Crystal	Space group	Case	Method	Remark	Volume [Å³/atom]	lab value
Fe6PtPdNi2	P4mm	-3% (001) biaxial strain	MACE-MPA-0 (machine-learned potential)	-	12.5	-
SrCaMgPAs	Cmc21	+2.4% (100) biaxial strain	mBEEF	-	27.2	-
Mg5CoNi2O8	P4/mmm	-	DFT (PBEsol)	not the ground state	9.1	-
W2B3	Imm2	+1% (100) biaxial strain	DFT (r2SCAN)	-	9.9	-
α-NbPd3	-	-	SOGGA	-	14.8	volume 14.90 Å³/atom (diffraction)
AuPbAs	P213	-	hybrid DFT (HSE06)	-	23.7	-
Hf3Ti3CoSeS	P-6	-1.6% (0001) biaxial strain	DFT (r2SCAN)	-	16.0	-
MgVF6	C2/m	+2% (100) biaxial strain	DFT (PBEsol)	-	13.9	-
WPd3Cu2	P4/mmm	+1% (001) biaxial strain	DFT (r2SCAN)	-	13.9	-
Sr3VN3	Cmcm	-	hybrid DFT (HSE06)	-	18.6	-
HfAuAg	I4mm	-	DFT (r2SCAN)	-	18.3	-
AuBi2S3F	P21/m	-	DFT (PBEsol)	-	21.8	-
UPt2Ge2	P4/nmm	-	PET-OMat-S (machine-learned potential)	-	18.8	-
indium (In)	I4/mmm	-	PET-OMat-S (machine-learned potential)	-	27.5	volume 26.02 Å³/atom (diffraction)
K2PdH3Cl	Amm2	-	DFT (LDA)	-	16.8	-
VFe5Al4	P4/mmm	-	DFT (LDA)	-	11.1	-
RbK4LiAs2	R-3m	-	DFT (r2SCAN)	-	32.9	-
coesite (silica)	-	-0.8% axial strain in the [001] direction	PET-MAD-S 1.6+D3(BJ) (machine-learned potential)	-	11.3	unstrained SiO2 (C2/c): volume 12.71 Å³/atom (diffraction)
Hf2S3Se	Pm	-	rev-vdW-DF2	-	22.7	-
Hf5ZrSn2Ge	Amm2	+1.2% axial strain in the [010] direction	DFT (r2SCAN)	-	21.3	-
InAl3Te4	P63mc	-	rev-vdW-DF2	-	32.4	-
NbMoWSSe5	Cm	+3.6% (001) biaxial strain	r2SCAN+D3(BJ)	-	21.6	-
Ba2UCuO6	I4/mmm	-	MACE-MPA-0 (machine-learned potential)	-	15.5	-
In5As2Sb3	Immm	-	SevenNet-0 (machine-learned potential)	-	26.8	-